First-principles data

crystal  space group  case  functional  remark  result  lab value
delafossite AgAlO2  R-3m  Cu substituting for Al, 1 in 7  r²SCAN  -  lattice constant a 2.892 Å; lattice constant c 18.39 Å; mean distance from the doped site to its 6 nearest neighbours 1.995 Å; change in volume per atom 0.916 %  -
chalcopyrite AgAlSe2  -  Pb dopant on an Al site, site fraction 1/10  r²SCAN  -  lattice constant a 6.013 Å; lattice constant c 11.15 Å; mean distance from the doped site to its 4 nearest neighbours 2.797 Å; change in volume per atom 2.376 %  -
Sb2Se  P-3m1, trigonal  -  r²SCAN+D3(BJ)  -  lattice constant a 4.177 Å; lattice constant c 17.19 Å  -
BeCd3Se4  P-43m, cubic  -  r²SCAN  -  lattice constant a 5.882 Å  -
chalcopyrite CdSnP2  I-42d  Si substituting for Sn, 1 in 8  r²SCAN  -  lattice constant a 5.905 Å; lattice constant c 11.44 Å; mean distance from the doped site to its 4 nearest neighbours 2.278 Å; change in volume per atom -2.248 %  -
MgLaSc2Pd4  R-3m, rhombohedral  Ta dopant on a Sc site, site fraction 1/8  r²SCAN  -  lattice constant a 4.543 Å; lattice constant c 26.55 Å; mean distance from the doped site to its 7 nearest neighbours 2.682 Å; change in volume per atom -0.221 %  -
BaFeO3  Pm-3m  -  GGA-PBEsol  -  lattice constant a 3.884 Å  a = 3.97 Å (cubic perovskite, powder)
L12 FePd3  -  Ni dopant on a Fe site, x_Ni = 25%  GGA-PBEsol  -  lattice constant a 3.816 Å; mean distance from the doped site to its 12 nearest neighbours 2.699 Å; change in volume per atom -0.814 %  -
ZrNb5N6  R32  -  r²SCAN  -  lattice constant a 5.200 Å; lattice constant c 16.70 Å  -
trirutile Ta2VO6  -  Sn dopant on a vanadium site, site fraction 1/4  r²SCAN  not the ground state  lattice constant a 4.805 Å; lattice constant c 9.280 Å; mean distance from the doped site to its 6 nearest neighbours 2.297 Å; change in volume per atom 3.266 %  -
BaSrTiS4  I4mm, tetragonal  -  HSE  -  lattice constant a 4.714 Å; lattice constant c 15.35 Å; density 3.904 g/cm³; mean distance to the nearest neighbour 2.580 Å; mean distance from Ti to its 6 nearest neighbours 2.394 Å  -
CaYAuSn  F-43m  -  r²SCAN  -  lattice constant a 7.404 Å; density 7.277 g/cm³; mean distance to the nearest neighbour 3.206 Å; shortest distance between two atoms 3.206 Å  -
ReSTe  F-43m, cubic  Sn dopant on a Re site, site fraction 1/16  r²SCAN  -  lattice constant a 10.24 Å; mean distance from the doped site to its 3 nearest neighbours 2.615 Å; change in volume per atom 3.098 %  -
MnPdNiAu  I-4m2, tetragonal  Li dopant on a Ni site, site fraction 1/8  r²SCAN  doubtful  lattice constant a 3.923 Å; lattice constant c 7.498 Å; mean distance from the doped site to its 12 nearest neighbours 2.754 Å; change in volume per atom 0.397 %  -
A15 Nb3Au  -  Zr dopant on a Nb site, site fraction 1/24  r²SCAN  -  lattice constant a 5.229 Å; mean distance from the doped site to its 14 nearest neighbours 3.069 Å; change in volume per atom 0.735 %  -
In5N4P  Cm, monoclinic  O dopant on a N site (site 4 of 4), site fraction 1/12  r²SCAN  -  lattice constant a 6.331 Å; lattice constant b 3.655 Å; lattice constant c 15.25 Å; mean distance from the doped site to its 4 nearest neighbours 2.264 Å; change in volume per atom 0.756 %  -
DyAgSb2  P4/nmm, tetragonal  -  GGA-PBEsol  -  lattice constant a 4.305 Å; lattice constant c 10.12 Å; density 9.101 g/cm³; mean distance to the nearest neighbour 2.969 Å; shortest distance between two atoms 2.846 Å  a = 4.266, c = 10.454 Å (diffraction)
Cs2MgCdP2  P-4m2, tetragonal  Sb dopant on a Cd site, site fraction 1/8  r²SCAN  -  lattice constant a 4.588 Å; lattice constant c 8.530 Å; mean distance from the doped site to its 4 nearest neighbours 2.780 Å; change in volume per atom 1.136 %  -
HfSnSSe3  P1, triclinic  Bi dopant on a Se site (site 2 of 3), site fraction 1/18  rVV10  -  lattice constant a 6.676 Å; lattice constant b 7.256 Å; lattice constant c 7.202 Å; change in volume per atom 2.336 %  -
Ga7P6As  R3m  Ge substituting for Ga (site 6 of 7), 1 in 21  r²SCAN  -  lattice constant a 3.884 Å; lattice constant c 66.58 Å; mean distance from the doped site to its 4 nearest neighbours 2.445 Å; change in volume per atom 0.559 %  -
orthorhombic LaFeO3  Pnma, orthorhombic  Hf dopant on a La site, site fraction 1/8  r²SCAN  -  lattice constant a 5.627 Å; lattice constant b 7.851 Å; lattice constant c 5.508 Å; mean distance from the doped site to its 12 nearest neighbours 2.607 Å; change in volume per atom -1.038 %  -
Ba2MgO3  C2/c  As substituting for O (site 1 of 4), 1 in 12  r²SCAN  -  lattice constant a 6.126 Å; lattice constant b 11.35 Å; lattice constant c 13.37 Å; mean distance from the doped site to its 2 nearest neighbours 2.518 Å; change in volume per atom 9.146 %  -
Hf4Ti3C2N5  R3m, rhombohedral  Bi dopant on a Hf site (site 2 of 4), x_Bi = 25%  GGA-PBEsol  -  lattice constant a 3.142 Å; lattice constant c 57.96 Å; mean distance from the doped site to its 6 nearest neighbours 2.767 Å; change in volume per atom 9.664 %  -
Ta6Co7 μ phase  -  Ni dopant on a Co site (6-fold site), site fraction 1/28  r²SCAN  -  lattice constant a 4.830 Å; lattice constant c 25.91 Å; mean distance from the doped site to its 6 nearest neighbours 2.409 Å; change in volume per atom 0.078 %  -